DFT results

strontium copper chloride (SrCuCl4) (I4/mcm) was studied in SevenNet-0 (machine-learned potential), where its cell volume per atom equals 25.5 Å³/atom.
calcium tantalum oxide (Ca2TaO3) (Immm) (at 4 GPa) was studied in PBEsol, where its cell volume per atom equals 11.7 Å³/atom.
Hf4N5 (C2/m) was studied in MACE-MPA-0 (machine-learned potential), where its cell volume per atom equals 12.8 Å³/atom.
Within PBEsol, cubic BaSnO3 (Pm-3m) is found to have a cell volume per atom of 14.0 Å³/atom. When BaSnO3 (Pm-3m) is measured, the volume is 13.87 Å³/atom (diffraction).
intermetallic TaW7 (C2/m) was studied in EAM (force field), where its cell volume per atom equals 16.1 Å³/atom.
Within r2SCAN+rVV10, CrAu2 (I4/mmm) (+2.4% uniaxial strain along [001]) is found to have a cell volume per atom of 16.7 Å³/atom.
hafnium aluminum nitride (Hf7AlN2) (Fm-3m) was studied in LDA, where its cell volume per atom equals 16.8 Å³/atom.
Within HSE06+D3(BJ), C12H4I4O2S4 (P-1) is found to have a cell volume per atom of 16.6 Å³/atom. Experiment gives it a volume of 17.76 Å³/atom (300 K, diffraction).
intermetallic CaScAl6 (P4/mmm) (-1.5% biaxial strain in the (001) plane) was studied in PBEsol, where its cell volume per atom equals 17.6 Å³/atom.
Within r2SCAN, CsNaZnS2 (C2/c) (-1.5% uniaxial strain along [100]) is found to have a cell volume per atom of 26.1 Å³/atom.
intermetallic BaMgIn3 (I-4m2) was studied in PET-OMAD-S (machine-learned potential), where its cell volume per atom equals 28.5 Å³/atom.
Within PBEsol, In2Al4As5Bi (P3m1) is found to have a cell volume per atom of 26.0 Å³/atom.
intermetallic MgSc4Al5 (P4/mmm) was studied in HSE06, where its cell volume per atom equals 19.2 Å³/atom.
Within PBEsol, SbAlO3 (R3m) is found to have a cell volume per atom of 11.2 Å³/atom.
In1 Sb4 Se7 (P-3m1) was studied in rev-vdW-DF2, where its cell volume per atom equals 26.7 Å³/atom.
intermetallic TiNiCu4Al2 (Pmmm) (+1% biaxial strain in the (010) plane) was studied in HSE06, where its cell volume per atom equals 13.1 Å³/atom.